Simulation summary

Calculations on MgZn2Te3 [Imm2] with WC yield a calculated band gap of 1.48 eV. Calculations on MoAl6O12 [R-3] with DFT (r2SCAN) (remark: doubtful) yield a mean electron mass of 6.66 electron masses. Calculations on TiSn2 [Fddd] (on the lattice of MoSn2) with BLYP yield a density of states within about 0.4 eV of the Fermi level of 0.740 states/eV per atom. With WC, we obtain for Al2Au5 [C2/c] a density of states within about 0.4 eV of the Fermi level of 0.271 states/eV per atom. Calculations on Cd6BeSe5Te2 [R3m] with DFT (r2SCAN) yield a hole mass (harmonic mean over directions) of 0.317 m_e. Calculations on Pb2ZnMg3S4Se2 [P1] (-0.75% biaxial strain in the (001) plane) with hybrid DFT (HSE06) yield a volume of 26.4 Å³ per atom. Calculations on CoGaGe [P4/nmm] with BLYP yield a density of states within about 0.2 eV of the Fermi level of 0.418 states/eV per atom, a spin polarisation near the Fermi level of 21.32 % and a largest spin moment on one atom of 0.497 μB. In experiments on Pt (Fm-3m), the volume is 15.08 Å³/atom (diffraction). With r2SCAN+rVV10, we obtain for hcp platinum a volume of 15.3 Å³ per atom.